Calculated properties

crystal	space group	case	functional	remark	ionization energy [eV]	experiment
ZrTiSnSe6	Cm	sheet, 2 layers	r²SCAN+rVV10	doubtful	5.96	-
GeSb2Te4	R3m	sheet, 1 layer	rev-vdW-DF2	doubtful	4.76	-
(001)-oriented NaCl-type sodium hydride surface	-	7.2-Å-thick slab	GGA-PBEsol	-	4.11	-
(010)-oriented gold(III) oxide surface	Fdd2	12.8-Å-thick slab	GGA-PBEsol	-	6.56	-
(110)-oriented gallium arsenide surface	-	4.1-Å-thick slab	WC	-	5.18	ionisation energy 5.56 eV ((110) face)
(001)-oriented titanium dioxide surface	Pnma	9.1-Å-thick slab	GGA-PBE	-	6.57	TiO2 (P42/mnm): ionisation energy 7.57 eV (single crystal, (001) face, UPS work function plus XPS valence-band edge)
(112̄0)-oriented SrIn₂As₂ surface	P6₃/mmc	8.6-Å-thick slab	GGA-PBE	-	3.62	-
(100)-oriented LiBGeO₄ surface	I4̄	4.6-Å-thick slab	LDA	-	7.25	-
Ga5P4As	Cm	(010) surface, 3.9 Å film	PBE0@PBE	-	6.31	-
(112̄0)-oriented CaBe₂As₂ surface	P3̄m1	11.4-Å-thick slab	optB86b-vdW	-	4.07	-
(110)-oriented fluorite cadmium fluoride surface	-	5.8-Å-thick slab	GGA-PBE	-	7.16	CdF2 (Fm-3m): ionisation energy 11.7 eV (photoemission threshold, Ar-sputtered and annealed surface, UPS)
ordered GaTe₀.₅Se₀.₅	P3m1	atomically thin sheet, 2 ML	PBE+D3(BJ)	doubtful	5.46	-
(112̄0)-oriented ordered In₀.₅Ga₀.₅Te surface	R3̄m	4.2-Å-thick slab	MS2	-	5.21	-
CaBiS2F	P4/nmm	sheet, 1 layer	PBE+D3(BJ)	-	4.93	-
(112̄0)-oriented In₂AlP₂As surface	P3m1	4.1-Å-thick slab	RPBE	-	5.34	-
(110)-oriented aluminum arsenide surface	-	12.2-Å-thick slab	r²SCAN+rVV10	-	5.64	AlAs (F-43m): ionisation energy 6 eV